First-principles data

PBEsol run on ScInAlN3 in Imm2 finished: harmonic mean of the directional hole effective masses = 0.522 mₑ
PBE run on Be5Fe2Al4 in C2/m, -3.6% biaxial strain in the (001) plane, other dimensions held finished: mean nearest-neighbour (NN) spacing = 2.240 Å, d_min(Al–first shell) = 2.402 Å, longest Al–neighbour distance in the first coordination sphere = 2.919 Å
PBEsol run on ScN in P6₃mc, no. 186, on the lattice of InN finished: VRH shear modulus G = 51.97 GPa, E_Hill = 133.0 GPa, elastic stiffness constant C11 = 183.6 GPa, elastic stiffness constant C12 = 78.59 GPa, elastic stiffness constant C13 = 67.70 GPa
PBEsol run on Cu₄TiS₄ in I4̄2m, no. 121, at 5 GPa finished: ΔV/V = -4.689 %
SevenNet-0 (machine-learned potential) run on CoNiB in Fmmm, no. 69 finished: V/N = 8.7 Å^3/atom
PBEsol run on TlPbI3 in Pm-3m finished: B0 = 18 GPa
PET-OMat-S (machine-learned potential) run on LiCe₂ZnIn₂ in P6̄m2, no. 187 finished: VRH shear modulus G = 29.02 GPa, E_Hill = 72.48 GPa, elastic stiffness constant C11 = 87.67 GPa, elastic stiffness constant C12 = 37.31 GPa, elastic stiffness constant C13 = 26.89 GPa, elastic stiffness constant C33 = 77.52 GPa
HSE06@PBE run on Zr₂N₂O in P1, no. 1, -1.5% uniaxial strain along [001] finished: theoretical VBM–CBM gap = 3.23 eV
LDA run on PbSiC₂ in P4̄m2, no. 115 finished: E_f = 0.79 eV per atom
PBE+U run on ErEuPd8B2 in P6/mmm finished: unit-cell parameter a = 5.472 Å, c = 7.594 Å
PBEsol run on C₃Si in P3m1, no. 156, +1.2% shear strain between [0001] and [1-100] finished: theoretical minimum direct band gap = 3.429 eV
PBE run on BiSbI₆, 2D slab finished: harmonic mean of the directional hole effective masses = 2.716 mₑ
PBE run on Zr4Co4Sb3P in P-43m finished: elastic stiffness constant C44 = 66.63 GPa, Voigt-Reuss-Hill Poisson ratio ν_VRH = 0.267, isotropic aggregate VP = 5.651 km s⁻¹, speed of sound (shear waves, polycrystal) = 3.185 km s⁻¹, Debye characteristic temperature from elastic data = 402.0 K
GFN1-xTB (tight binding) run on TiN, +0.75% uniaxial strain along [111] finished: V/N = 9.2 Å^3/atom; vs experimental value: unstrained TiN (Fm-3m): volume = 9.51 Å³/atom (diffraction)
vdW-DF-C09 run on LiLaBr₄ in R3̄m, no. 166 (remark: without LO-TO splitting) finished: top zone-centre optical mode = 275 cm-1
PBE run on Au₅Sn in R32, no. 155, -2% uniaxial strain along [11-20] finished: V/N = 18.8 Å^3/atom; vs experimental value: unstrained Au5Sn (R32): volume = 17.88 Å³/atom (diffraction)